First-principles data

Task: estimate the HISS result for the Co2 Rb1 Se2 (101) surface in I4/mmm (11.0 Å film).
Answer: highest spin magnetic moment among all atomic sites 2.381 μ_B

Measurements on KUO3 (Pm-3m) find an ordered moment of 0.2 μB (for U, low-temperature neutron powder diffraction).
Task: estimate the HSE06 hybrid DFT result for cubic perovskite KUO3.
Answer: highest spin magnetic moment among all atomic sites 1.067 μ_B

Q: What does HSE06 hybrid DFT give for the trirutile Ta2VO6 (100) surface (9.5 Å film) (remark: not the ground state)?
A: The highest spin magnetic moment among all atomic sites is 2.595 μ_B.

Task: estimate the DFT-LDA result for a neutral missing chlorine atom (v_Cl) in Cl1 O3 Tl1 in R3m (35-atom cell) (remark: doubtful: the cell's symmetry or starting geometry may have kept it from a lower structure).
Answer: highest spin magnetic moment among all atomic sites 0.321 μ_B

Task: estimate the r2SCAN+rVV10 result for La2FeAlO6 in C2/m (remark: not the ground state).
Answer: highest spin magnetic moment among all atomic sites 4.038 μ_B

Q: What does r2SCAN+SOC give for the Ruddlesden–Popper NaPrTiO4 (100) surface (3.7 Å film)?
A: The highest spin magnetic moment among all atomic sites is 1.808 μ_B and the maximum absolute m_orb over all atomic sites is 0.360 μ_B.

Task: estimate the r2SCAN+D3(BJ) result for I6 In1 Ru1 in C2.
Answer: highest spin magnetic moment among all atomic sites 0.742 μ_B

Task: estimate the r2SCAN+rVV10 result for a substitutional ruthenium impurity at the silver site (Ru_Ag) in Ag1 C1 N1 O1 in P2_1/m (1 in 8) (remark: doubtful).
Answer: highest spin magnetic moment among all atomic sites 2.120 μ_B

Task: estimate the DFT (PBEsol) result for the O6 U1 V2 (11-20) surface in P-31m (9.9 Å film).
Answer: highest spin magnetic moment among all atomic sites 1.179 μ_B

Task: estimate the r2SCAN meta-GGA result for Al1 Cr1 Mn1 O4 in Imma.
Answer: highest spin magnetic moment among all atomic sites 4.148 μ_B

Q: What does r2SCAN+rVV10 give for a substitutional nitrogen impurity at the oxygen site (N_O) in F4 K2 O2 Ru1 in C2/m (1 in 8) (remark: doubtful: differences from other cells or methods may come from unequal k-meshes, smearings or other settings)?
A: The highest spin magnetic moment among all atomic sites is 0.422 μ_B.

Task: estimate the DFT (PBEsol) result for Ba2 Mn1 O6 U1 in Fm-3m.
Answer: highest spin magnetic moment among all atomic sites 3.724 μ_B

Task: estimate the DFT (PBEsol) result for a substitutional nickel impurity at the tungsten site (Ni_W) in tetragonal WO3 in P4/ncc (12.5% Ni) (remark: doubtful: the cells may differ in a second way, such as a distortion that only some of them made, so their differences needn't come from the stated change).
Answer: highest spin magnetic moment among all atomic sites 0.762 μ_B

Q: What does DFT (PBEsol) give for a substitutional tantalum impurity at the vanadium site (Ta_V) in Cr1 Mo2 N4 V1 in P3m1 (1 in 4) (remark: doubtful)?
A: The highest spin magnetic moment among all atomic sites is 1.030 μ_B.

Q: What does r2SCAN meta-GGA give for the Bi1 Cl6 Co1 Tl1 (11-20) surface in P312 (10.0 Å film) (remark: doubtful: the cell isn't fully relaxed)?
A: The highest spin magnetic moment among all atomic sites is 2.636 μ_B.

Task: estimate the DFT (PBEsol) result for a neutral missing gallium atom (v_Ga) (site 3 of 3) in Al2 Ga3 N4 P1 in Cm (30-atom cell) (remark: doubtful: the result may have an error that comes from the set-up or the analysis).
Answer: highest spin magnetic moment among all atomic sites 0.116 μ_B

Q: What does SCAN give for Ba2V3O9 in P21?
A: The highest spin magnetic moment among all atomic sites is 0.977 μ_B.

Q: What does r2SCAN+rVV10 give for a nanosheet of F6 Ni1 Sn2?
A: The highest spin magnetic moment among all atomic sites is 1.751 μ_B.

Q: What does HSE06 hybrid DFT give for the H6 Mn1 Na1 Rb2 (11-20) surface in P-3m1 (8.9 Å film) (remark: doubtful: two programs disagree under PBEsol)?
A: The highest spin magnetic moment among all atomic sites is 1.774 μ_B.

Task: estimate the PBEsol+SOC result for Ir substituting for Al in wurtzite AlN in P63mc (1 in 24) (remark: doubtful: differences from other cells or methods may come from unequal k-meshes, smearings or other settings).
Answer: highest spin magnetic moment among all atomic sites 1.045 μ_B

Q: What does DFT (PBEsol) give for Bi substituting for Cu in delafossite CuAlO2 in R-3m (1 in 13) (remark: doubtful: two programs disagree under PBEsol)?
A: The highest spin magnetic moment among all atomic sites is 0.170 μ_B.

Q: What does r2SCAN meta-GGA give for rhombohedral NdOF in R-3m?
A: The highest spin magnetic moment among all atomic sites is 2.673 μ_B.

Q: What does r2SCAN meta-GGA give for the O4 Ta1 Ti1 (010) surface in P2/c (5.6 Å film)?
A: The highest spin magnetic moment among all atomic sites is 0.699 μ_B.

In experiments on Ga2 Mn1 Se4 (I-4), the ordered moment is 4.8 μB (for Mn, neutron powder diffraction at 4.2 and 3 K).
Q: What does LDA+U give for Ga2 Mn1 Se4 in I-4?
A: The highest spin magnetic moment among all atomic sites is 4.520 μ_B.